compound & symmetry & case & functional & result & experiment \\
\hline
YAlGa2N4 & I-4 & +1.6% uniaxial deformation along [001], cell otherwise fixed & PBEsol & mean electron mass 0.25 electron masses & - \\
WMo3Se2Te6 & P3m1 & (0001) plane strained biaxially by +1.2% & r2SCAN+rVV10 & lattice constant a 3.522 Å; lattice constant c 27.68 Å; density 7.790 g/cm³; mean distance to the nearest neighbour 2.671 Å; shortest distance from Te to its first shell of neighbours 2.717 Å; longest distance from Te to its first shell of neighbours 2.724 Å & - \\
In2Sn2O7 & Fd-3m & external pressure of 6 GPa & r2SCAN & mean electron mass 0.20 electron masses & - \\
CSi3 & Pm & - & PBEsol & density 2.720 g/cm³; mean distance to the nearest neighbour 1.953 Å; lattice constant a 6.104 Å; lattice constant b 3.328 Å; lattice constant c 8.677 Å; β of the conventional cell 90.89 ° & - \\
LiAsSe2 & Cc & - & PBE+D3 & calculated smallest direct gap 0.706 eV & band gap 1.11 eV (powder) \\
In3Ga2AlN6 & Cm & external pressure of 4 GPa & PBEsol & calculated smallest direct gap 0.628 eV & - \\
AuAlTe2 & P-6m2 & external pressure of 2 GPa & PBE & density of states within about 0.4 eV of the Fermi level 0.428 states/eV per atom & - \\
SnSeTe & - & 2D sheet, fixed MoSeTe cell & PBEsol & density of states within about 0.2 eV of the Fermi level 0.484 states/eV per atom & - \\